crystal & symmetry & method & net magnetic moment μ [μ_B/atom] & expt. \\
\hline
SnGeTe$_{2}$ & R3m, rhombohedral & rev-vdW-DF2 & 0.00 & - \\
ZrNi$_{4}$Si$_{2}$ & P4$_{2}$/mnm, tetragonal & r²SCAN & 0.00 & - \\
BeB$_{2}$ & Cmcm, orthorhombic & r2SCAN+rVV10 & 0.00 & - \\
B1 LiBr & - & r2SCAN0 & 0.00 & - \\
EuTiO$_{3}$ & Pm$\bar{3}$m, cubic & PBE & 0.00 & EuTiO3 (perovskite, slightly tetragonal at low temperature, I4/mcm): saturation moment per atom = 1.346 μB (powder, SQUID magnetometry) \\
Pt$_{2}$SiS$_{4}$ & P4/nmm, tetragonal & r2SCAN+rVV10 & 0.00 & - \\
LiV$_{3}$O$_{6}$ & R$\bar{3}$, rhombohedral & r²SCAN & 0.40 & - \\
Mn$_{2}$Ni$_{4}$CuSb & I4/mmm, tetragonal & r²SCAN & 1.25 & - \\
Zr$_{2}$AsPSe$_{2}$ & P$\bar{4}$m2, tetragonal & r²SCAN & 0.00 & - \\
KFe$_{4}$Se$_{4}$ & Amm2, orthorhombic & r2SCAN+rVV10 & 0.00 & - \\
CaMgN$_{2}$ & P6$_{3}$/mmc, hexagonal & r²SCAN & 0.00 & - \\
CrI$_{2}$ & Immm, orthorhombic & r2SCAN+rVV10 & 0.00 & - \\
Mn$_{6}$Ru$_{2}$Cu & I4/mmm, tetragonal & r²SCAN & 0.00 & - \\
K$_{2}$ReBr$_{2}$Cl$_{4}$ & I4/mmm, tetragonal & r2SCAN+rVV10 & 0.00 & - \\
LaTi$_{3}$Bi$_{4}$ & Fmmm, orthorhombic & PBE & 0.00 & - \\
Cs2SnOSe2 & C2/m & r2SCAN+rVV10 & 0.00 & - \\
KAl(CO3)2 & P-3m1 & r2SCAN+rVV10 & 0.00 & - \\
SbCl5 & P63/mmc & optB86b-vdW & 0.00 & - \\
CsLiSe$_{2}$ & I4/mcm, tetragonal & r²SCAN & 0.00 & - \\
CuAsS$_{2}$ & I$\bar{4}$2d, tetragonal & r2SCANh & 0.00 & - \\
Hf$_{5}$Al$_{3}$N & P6$_{3}$/mcm, hexagonal & r²SCAN & 0.00 & - \\
Sc$_{2}$IBr$_{2}$ & C2/m, monoclinic & HSEsol & 0.00 & - \\
Pb$_{2}$LuSbO$_{6}$ & R$\bar{3}$, rhombohedral & r²SCAN & 0.00 & - \\
LiSc3Al3Si2 & Amm2 & PBE & 0.00 & - \\